Simulation summary

AgO (space group I41/a) / DFT-PBE / calculated min. direct gap: 0.36 eV
LaCl3 (space group Pnma) / hybrid DFT (HSE06) / calculated min. direct gap: 5.59 eV [measured: LaCl3 (P63/m): band gap 7.0 eV]
Cs3TlF6 (space group P2_1/c, monoclinic) / hybrid DFT (HSE06) / calculated min. direct gap: 5.99 eV
KTlTeCl6 (space group P312) / hybrid DFT (HSE06) / calculated min. direct gap: 3.34 eV